Calculated properties

[GGA-PBEsol] MnSTe [Pca21]: cell length a = 5.893 Å, length of lattice vector b = 5.872 Å, lattice parameter c = 5.899 Å, density = 6.983 g/cc, average nearest-neighbor distance ⟨d_NN⟩ = 2.384 Å, shortest interatomic distance d_min = 2.293 Å
[LDA] HfVSe4 [#10], atomically thin sheet, 1 ML: workfunction = 5.56 eV
[r²SCAN] TaNbMo2Ir4Si4 [#6]: magnetization M = 0.14 μ_B/atom
[PET-OMat-S (machine-learned potential)] GaBAs2 [P3m1], (11-20) surface, 9.3 Å film: surface energy per unit area = 0.27 J/m²
[RPBE] RuRh [#187], (11-20) facet, thickness t = 5.4 Å (remark: doubtful: it includes the strain energy of another functional's geometry): surface energy per unit area = 2.64 J/m²
[PET-OMAD-S (machine-learned potential)] Sr2ZrTiO6 [I4/m], (100) surface, 5.6 Å film: surface energy per unit area = 0.98 J/m²
[HSEsol] Ge3Si3N8 [#174], neutral Ge-site vacancy, calculated in a cell of 28 atoms: calculated energy gap between occupied and unoccupied states = 0.850 eV, largest atomic spin magnetic moment = 0.634 μ_B
[GGA-PBEsol] InTe, thin (110)-oriented layer, approximately 11 Å thick, with Cd on the outermost In sites (remark: doubtful): near-Fermi-level density of states (DOS, window half-width ≈ 0.2 eV) = 0.394 states/eV per atom
[GGA-PBEsol] GdFe3 [#166]: heat of formation = 0.00 eV per atom [observed: formation enthalpy -37.2 kJ/mol (at 298 K, by solution calorimetry)]
[optB88-vdW] ZrCuSiAs [#129], (100) facet, thickness t = 5.5 Å: near-Fermi-level density of states (DOS, window half-width ≈ 0.2 eV) = 0.625 states/eV per atom
[RPBE] MnVO4 [#65], Pt on the Mn site, 1/4 substitution (remark: doubtful: it includes the strain energy of another functional's geometry): substitutional energy = 3.69 eV
[GGA-PBE] HfMoN2 [#187], neutral Mo-site vacancy, calculated in a cell of 36 atoms: average nearest-neighbor outward relaxation at the defect site = 0.150 Å, displacement d_max of the most displaced host atom = 0.284 Å
[GGA-PBE] PtSn4 [#68], (001) facet, thickness t = 12.8 Å: workfunction = 4.22 eV [observed: PtSn4 (orthorhombic PtSn4, Ccce): work function 4.7 eV (film, (010) face, photoemission secondary electron cut-off)]
[PET-MAD-S 1.6 (machine-learned potential)] beta-WB [Cmcm]: heat of formation = -0.40 eV per atom [observed: WB (I41/amd): formation enthalpy -17 kcal/mol (298 K)]
[GGA-PBE] SrCeO3 [#156], (11-20) facet, thickness t = 7.7 Å: surface energy per unit area = 0.73 J/m²
[rVV10] Hf2ZrPtS8 [#2] (remark: doubtful: it includes the strain energy of another functional's geometry): mixing enthalpy with respect to C2/m HfPtS4 and C2/m HfZrS4 = 29.53 meV/atom